With RPBE on rescaled r²SCAN geometries, we obtain for CoSi2 (cobalt disilicide) [Fm-3m] a heat of formation of -0.42 eV/atom. Experiment gives it a formation enthalpy of -98.7 kJ/mol, or -0.341 eV/atom (powder, 298 K, Knudsen effusion mass spectrometry).